DFT results

Formula & Space group & Case & Theory & Remark & Calculated bandgap [eV] & experimental value \\
\hline
W4S3Se5 & P3m1 & +2.25% uniaxial strain along [0001], other dimensions held & r2SCAN+D3(BJ) & - & 0.9 & - \\
S₂Se₄Sn₃ & P3m1, no. 156 & +1.5% uniaxial strain along [1-100] & LAK & - & 1.2 & - \\
BiGe₂Sb₃Te₈ & Pm, no. 6 & +1% biaxial strain in the (001) plane & PBE0@PBE & doubtful: the step to a band edge, which was taken from another method's bands, may not hold here & 1.0 & - \\
Al₁₀CoNb & R3̄, no. 148 & - & GGA-PBE & - & 0.0 & - \\
La₂LuO₆Y & P3m1, no. 156 & - & HSE06@PBE & - & 6.0 & - \\
Pb2HfTiO6 & Pmm2 & - & r2SCANh & - & 3.5 & - \\
TiO2 & P42/nmc & on the lattice of HfO2 & r2SCAN0 & - & 4.3 & unstrained TiO2 (anatase, I41/amd): band gap 3.2 eV (bulk value) \\
Mo₇Ti & P2/m, no. 10 & +3.6% shear strain between [100] and [010] & LDA (VWN) & - & 0.0 & - \\
CrN₃NbW & Imm2, no. 44 & - & DFT-LDA & - & 0.0 & - \\
SSeSn & P6̄m2, no. 187 & on the lattice of TiSSe & PBE+D3(BJ) & - & 0.0 & SSeSn (alloy, P-3m1): band gap 1.59 eV (nanostructure, diffuse reflectance) \\
Ge2N2O & Imm2 & +3% uniaxial strain along [010], other dimensions held & PBE+D3 & - & 2.4 & - \\
AuBiSSe & R3m, no. 160 & at 3 GPa & GGA-PBEsol & - & 0.9 & - \\